KAl(SO4)2 (P-3) / r2SCAN / density: 2.78 g/cm³ / cohesive energy: 4.82 eV/atom [observed: KAl(SO4)2 (P321): density 2.75 g/cm³]
α-vanadium pentoxide (Pmmn, orthorhombic) / r2SCAN / calculated least direct gap: 2.47 eV [observed: smallest direct gap 2.3 eV (powder, diffuse reflectance)]
LiBePO₄ (lithium beryllium phosphate) (I4̄, tetragonal) / a fit to the RPA's screening (on r2SCAN's bands) / inverse range of the screening: 1.46 Å⁻¹
LaB₂O₄Cl (C2, monoclinic) / HSE06 / calculated least direct gap: 6.63 eV
TmMg2 (P63/mmc) / PBE / shear modulus: 25 GPa / Young's modulus: 62 GPa
SrPd₂AuGa₂ (Cmmm, orthorhombic) / r2SCAN / volume: 19.2 Å³ per atom
KHSO₄ (potassium bisulfate) (P2₁/c, monoclinic) / r2SCAN+rVV10 / density: 2.48 g/cm³ / energy above competing phases: 13 meV/atom / cohesive energy: 4.23 eV/atom [observed: KHSO4 (rhombic, Pbca): density 2.322 g/cm³ (specific gravity)]
Ca₂SiB₇ (Pmc2₁, orthorhombic), compare: mixture / PBEsol against the same mixture / energy in PBEsol above the mixture of its competing phases: 8 meV per atom